Computed values

## zirconium zinc nitride (Zr2ZnN) (space group Cmcm), (150) surface plane
DFT-PBEsol results
work function: 3.53 eV

## wurtz-stannite Cu2MgSiSe4
HSEsol results
calculated least direct gap: 2.14 eV
calculated band gap with spin-orbit coupling: 2.10 eV
density: 4.76 g/cm³
energy above competing phases: -10 meV/atom
measured: density = 4.676 g/cm³ (orthorhombic, single crystal, calculated from X-ray cell)

## CsAgPSe3 (space group P21/c)
r2SCAN+rVV10 results
density: 4.78 g/cm³
energy above competing phases: -39 meV/atom
cohesive energy: 3.23 eV/atom

## intermetallic IrZn3 (110) (space group Pm-3m)
DFT-r2SCAN results
surface energy: 1.34 J/m²

## HfAs (space group Cmcm), (010) surface
RPBE results
adsorption energy of O by RPBE: -2.53 eV
adsorption energy of C by RPBE: 0.60 eV
adsorption energy of C less that of O by RPBE: 3.13 eV

## lutetium nickel boride (LuNi4B) (space group P6/mmm)
r2SCAN+rVV10 results
calculated band gap: 0.00 eV

## hafnium telluride (HfTe4) (space group P21/m), (001) surface plane
DFT-r2SCAN results
ionization potential: 4.60 eV

## calcium magnesium oxide (Ca26MgO27) (space group Fm-3m)
r2SCAN0 results
energy of formation: -3.19 eV per atom

## δ′-dititanium nitride (100)
r2SCAN+rVV10 results
surface energy: 2.27 J/m²

## MgInGaO4 (space group Imma), (110) surface
DFT-r2SCAN results
remark: may be polar
surface energy: 2.04 J/m²

## BaPdTl3 (space group I4mm)
DFT-r2SCAN results
bulk modulus: 46 GPa

## magnesium zinc titanium oxide (Mg18Zn8TiO27) (space group R-3m), (11-1) surface plane
DFT-r2SCAN results
surface energy: 0.94 J/m²

## yttrium iron tungsten oxide (Y16FeW7O48) (space group P1)
DFT-r2SCAN results
shear modulus: 66 GPa
Young's modulus: 171 GPa

## Sr7Cu16GaO24 (space group P1)
r2SCAN+U results
largest atomic moment: 0.60 μB
magnetisation: 0.00 T

## BiMn16Si15O48 (space group P1)
r2SCAN+U results
density: 4.02 g/cm³
energy above competing phases: 29 meV/atom

## intermetallic TaTc (space group Pm-3m)
DFT-r2SCAN results
volume: 15.9 Å³ per atom
measured: volume = 15.96 Å³/atom (diffraction)

## chromium germanide (Cr47Ge16) (space group P-4m2), spin-unpolarized
DFT-r2SCAN results
energy of formation: 0.11 eV per atom

## vanadium molybdenum sulfide (VMo7S16) (space group P-6m2)
r2SCAN+rVV10 results
shear modulus: 39 GPa
Young's modulus: 95 GPa

## chalcopyrite copper aluminum telluride
DFT-HSE06 results
calculated least direct gap: 2.20 eV
measured: band gap = 2.06 eV

## Zr3WN6 (space group Cmc21)
the study of doping limits (r2SCAN, against HSE06's band edges) results
n-type doping limit below the conduction-band bottom: -0.16 eV
p-type doping limit above the valence-band top: 1.14 eV

## gadolinium gold oxide (Gd3AuO6) (space group P-1)
DFT-r2SCAN results
remark: the magnetic order is undecided
largest atomic moment: 6.86 μB
magnetisation: 0.58 T
lead of parallel spins over the best other order: -3 meV per magnetic atom

## cubic germanium monotelluride (311) (space group Fm-3m)
r2SCAN+rVV10 results
surface energy: 0.41 J/m²

## platinum boride (Pt32B) (space group Pm-3m), spin-unpolarized
DFT-r2SCAN results
density: 20.83 g/cm³
cohesive energy: 5.71 eV/atom
states at Fermi level: 1.668 per eV per atom

## CaY2Ge4O12 (space group Cmme)
DFT-r2SCAN results
density: 4.57 g/cm³
energy above competing phases: 14 meV/atom
cohesive energy: 5.75 eV/atom

## lutetium lead carbide (Lu3PbC2) (space group P63/mmc)
DFT-r2SCAN results
bulk modulus: 87 GPa

## Mg3Te2Se (space group Cmc21)
r2SCAN+rVV10 results
net moment: 0.00 μB per atom

## calcium bismuth oxide (Ca4Bi2O9) (space group P-3c1)
DFT-HSE06 results
calculated band gap: 3.18 eV

## CaGdPt4 (space group F-43m), (311) surface
DFT-r2SCAN results
surface energy: 1.52 J/m²

## ordered CdSe0.5S0.5 (space group P3m1)
r2SCAN+rVV10 results
density: 5.23 g/cm³
energy above competing phases: 7 meV/atom
cohesive energy: 2.86 eV/atom

## Sc4C2Se (space group R-3m)
DFT-r2SCAN results
energy of formation: -1.02 eV per atom

## intermetallic NbCu3 (space group Pmmn)
DFT-r2SCAN results
volume: 13.1 Å³ per atom

## terbium copper germanide (TbCuGe) (space group P63mc)
DFT-r2SCAN results
remark: 4f moments left out
net moment: 0.00 μB per atom